Computed values

Within PBEsol, Si [Ia-3] (at 1.5 GPa) (remark: doubtful: two programs disagree under PBEsol; metallic, and in good metals electrons carry most of the heat; the lattice part leaves out scattering by electrons, so may be too high) is found to have a mean κ$_{lat}$ (T = 300 K) of 14.17 W/m·K and an average κ$_L$ at 300 K (isotopically pure) of 14.36 W/m·K. In experiments on Si (Ia-3) at ambient pressure, the thermal conductivity is 20 W/(m K) (polycrystal, 300 K, measured total).
Within PBEsol, Ag2CdGeS4 [I-4] (+2.25% biaxial strain in the (001) plane) (remark: without LO-TO splitting) is found to have a highest Γ-point phonon frequency of 355 1/cm.
Within MACE-MPA-0 (machine-learned potential), ScAsO4 [Cmmm] (remark: without LO-TO splitting) is found to have a highest Γ-point phonon frequency of 747 1/cm.
ordered BeHg$_{0.5}$Zn$_{1.5}$O$_3$ [P3m1] was studied in HSE06, where its calculated band-gap energy equals 1.19 eV.
Within PBEsol, AgCuIn$_2$S$_4$ [I-42m] is found to have an atomic volume of 22.2 A^3/atom.
CdCuAgGeSeS₃ [P1] was studied in HSE06, where its atomic volume equals 22.4 A^3/atom.
La$_2$PtNiZn$_4$ [Amm2] was studied in r2SCAN, where its resistivity ρ at 300 K equals 35.4 μΩ-cm.
chalcopyrite ZnGeP$_2$ [I-42d] was studied in MACE-MPA-0 (machine-learned potential), where its atomic volume equals 20.6 A^3/atom. As measured, it has a volume of 20.05 Å³/atom (diffraction).
AgSn$_2$ [I4/mcm] (constrained to the AgIn$_2$ lattice) was studied in HSE06, where its density of electronic states g(E) within roughly 0.2 eV on either side of the Fermi level equals 0.375 states/eV per atom.
Cu$_3$Si [P4/mmm] was studied in r2SCAN, where its density of electronic states g(E) within roughly 0.4 eV on either side of the Fermi level equals 0.279 states/eV per atom.
ZnIn$_2$S$_2$TeSe [P1] was studied in r2SCAN, where its directional harmonic mean hole mass ⟨1/m$_h$*⟩⁻¹ equals 0.339 mₑ, its highest phonon frequency at q = 0 for the cell used in the calculation equals 307.2 1/cm and its mixing energy relative to ZnIn$_2$S$_2$Se$_2$ and ZnIn$_2$S$_2$Te$_2$ in the P1 structure equals 3.279 meV/atom.
Rb$_2$GeSeTe [P2$_1$/m] (constrained to the K$_2$GeSeTe lattice) was studied in r2SCAN, where its min. optical phonon freq. at Γ (imag. as negative) equals 17.60 1/cm, its average ε$_∞$ equals 5.987 and its directionally averaged long-wavelength refractive index equals 2.447.
CaAuGe [P-6m2] (constrained to the BaAuGe lattice) was studied in M06-SX, where its calculated band-gap energy equals 0.00 eV.
Within HISS, AgCaSbO4 [I-4] (remark: doubtful: it relaxed to a cell whose proportions differ from the given one's by over 8%) is found to have an atomic volume of 19.8 A^3/atom.
ZnAl$_2$Te$_4$ [P-42m] was studied in PBEsol, where its calculated band-gap energy equals 1.45 eV.
Ti3Zn2Ga [P4/mmm] was studied in PET-OMat-S (machine-learned potential), where its G$_H$ equals 44.76 GPa, its isotropic Young's modulus in the Voigt–Reuss–Hill (VRH) scheme equals 117.9 GPa, its single-crystal elastic constant C11 equals 133.2 GPa, its single-crystal elastic constant C12 equals 90.88 GPa, its single-crystal elastic constant C13 equals 94.56 GPa and its single-crystal elastic constant C33 equals 137.3 GPa.
Co5Ir [C2/m] was studied in PBEsol, where its atomic volume equals 11.1 A^3/atom.
Within HSE06, NbRhPtAg [I-4m2] is found to have a density of electronic states g(E) within roughly 0.2 eV on either side of the Fermi level of 0.348 states/eV per atom and a ⟨v$_F$⟩ of 6.773 10⁵ m/s.
Within PBEsol, ordered Cd$_{0.8}$Hg$_{0.2}$Se$_{0.2}$Te$_{0.8}$ [I-4] is found to have a min. optical phonon freq. at Γ (imag. as negative) of 32.82 1/cm.
La₃Y₂LuSb₃Bi₃ [Cm] was studied in HSE06, where its calculated band-gap energy equals 0.00 eV.
ordered Cd$_{0.75}$Hg$_{0.25}$S$_{0.25}$Te$_{0.75}$ [Pm] (under an applied pressure of 1.5 GPa) was studied in r2SCAN, where its atomic volume equals 31.6 A^3/atom.
TiNb$_2$CN$_2$ [I4/mmm] was studied in LDA, where its calculated band-gap energy equals 0.00 eV.
Au$_2$HgSiS$_4$ [I-42m] was studied in HISS+SOC, where its effective mass of electrons equals 0.17 mₑ.
MgHfPd$_2$ [Fm-3m] ((111) biaxial strain, ε = +1%) was studied in LAK, where its calculated band-gap energy equals 0.00 eV.
Within r2SCAN, ordered Mg$_{0.25}$Cd$_{0.75}$Te [P3m1] (+1% uniaxial deformation along [1-100]) is found to have a strain energy E$_s$ of 0.417 meV/atom and a σ$_{uniaxial}$ (tensile > 0) of 0.385 GPa.
Within PET-MAD-S 1.6 (machine-learned potential), CdSe [R3m] (-3% uniaxial deformation along [1-100]) is found to have a min. optical phonon freq. at Γ (imag. as negative) of 22.33 1/cm.
defect chalcopyrite CdAl$_2$S$_4$ was studied in vdW-DF-cx, where its atomic volume equals 22.3 A^3/atom. When it is measured, the volume is 22.82 Å³/atom (diffraction).
Within MS1, TaZr$_3$CN$_3$ [Pmm2] (constrained to the HfZr$_3$CN$_3$ lattice) (remark: doubtful: the k-mesh, or the interpolation on it, may be too coarse) is found to have a density of electronic states g(E) within roughly 0.2 eV on either side of the Fermi level of 0.328 states/eV per atom.
Within r2SCAN, KNa$_2$As [R3m] is found to have a calculated band-gap energy of 0.30 eV.
Within HSE06+D3(BJ), Pt3Se4Te2 [P3m1] is found to have a single-crystal elastic constant C33 of 80.02 GPa, a single-crystal elastic constant C44 of 62.16 GPa and a ν$_H$ of 0.242.
Within PET-OMAD-S (machine-learned potential), Sc$_3$Pd$_2$Zn$_3$ [P-62m] (remark: without LO-TO splitting) is found to have a highest Γ-point phonon frequency of 274 1/cm.
Ta3W3Li4 [Amm2] was studied in HSE06, where its atomic volume equals 16.8 A^3/atom.